First-principles data

Ti4Mo3 (C2/m) by r2SCAN → E_form -0.10 eV/atom
Na₃Sc₂IrO₆ (C2/m) by r2SCAN → first-neighbor distance r(Sc–O) 2.12 Å, first-neighbor distance r(Ir–O) 2.13 Å, first-neighbor distance r(Na–O) 2.36 Å
LaNiGeSi₂ (I4mm) by r2SCAN → L* (CIELAB colour) 80, a* value 0.00, b* (CIELAB color) 2, chroma (C*ab) 2
Y₂CuGe₂O₈ (Cm) by r2SCAN+U → average volume per atom 11.9 Å3/atom
In₂TiO₃ (Pnma) by r2SCAN+U → single-crystal elastic constant C44 17.8 GPa, single-crystal elastic constant C55 18.2 GPa, single-crystal elastic constant C66 21.1 GPa
NaBiSeS (R3m) by r2SCAN shifted to the HSE06 gap+SOC → calculated energy difference ΔE (absorption onset minus band gap) 0.21 eV, lowest photon energy with direct absorption coefficient α_dir ≥ 10 μm⁻¹ 1.96 eV, 589 nm absorption coefficient due to k-conserving transitions 19 per μm, ideal solar cell efficiency for a 0.5 μm thick absorber with direct absorption only 26.6 %
LaCoIn₄ (Pmma) by r2SCAN → magnitude of the Co quadrupole coupling constant 11.9 MHz, highest nuclear quadrupole resonance frequency of cobalt 2.43 MHz
C₆H₂₀I₄N₂O₂Pb (P2₁/c) by r2SCAN+rVV10 → single-crystal elastic constant C44 8.1 GPa, single-crystal elastic constant C55 6.9 GPa, single-crystal elastic constant C66 6.9 GPa, single-crystal elastic constant C15 0.0 GPa, single-crystal elastic constant C25 -0.2 GPa, single-crystal elastic constant C35 -3.8 GPa
C₂₈H₃₆N₂ (P1̄) by r2SCAN+rVV10 → main component Vzz of the EFG tensor at N -7.81 ×10²¹ V/m², asymmetry parameter η of the N EFG tensor 0.02, magnitude of the N quadrupole coupling constant 3.86 MHz, highest nuclear quadrupole resonance frequency of nitrogen 2.91 MHz
V6W3Mo (P21/m) by r2SCAN → μ_0M_s 0.11 T, Fermi-level spin polarization -24 %
K₂Cu₂GeS₄ (P2/c) by r2SCAN+SOC → energy separation of the spin-split valence bands 0.00 meV, valence-band spin-splitting coefficient α 0.00 eV Å, SOC-induced conduction-band spin splitting 0.00 meV, spin-splitting parameter α of the conduction band 0.00 eV Å
V₅Mo₄Zn (P4/mmm) by r2SCAN → free-carrier plasma frequency 4.58 eV, Fermi velocity vF (rms) 4.09 ×10⁵ m/s, ρλ 10.8 ×10⁻¹⁶ Ω m², plasma frequency along the direction where it is lowest 2.76 eV, largest intraband plasma frequency 5.26 eV, best-axis ρλ 8.34 ×10⁻¹⁶ Ω m²
MnGe₆Se₈ (R3̄) by r2SCAN+rVV10 → E_form -0.24 eV/atom
Sc5Ag4Au (P4/mmm) by r2SCAN → L* (CIELAB colour) 64, a* value 12, b* (CIELAB color) -4, chroma (C*ab) 12
ZnSbAsO₆ (P3̄1c) by r2SCAN → first-neighbor distance r(As–O) 1.84 Å, first-neighbor distance r(Sb–O) 1.98 Å, first-neighbor distance r(Zn–O) 2.16 Å
SmGa₂ (P6/mmm) by r2SCAN → E_form -0.81 eV/atom; vs measured: formation enthalpy -221.1 kJ/mol (high-temperature direct synthesis calorimetry)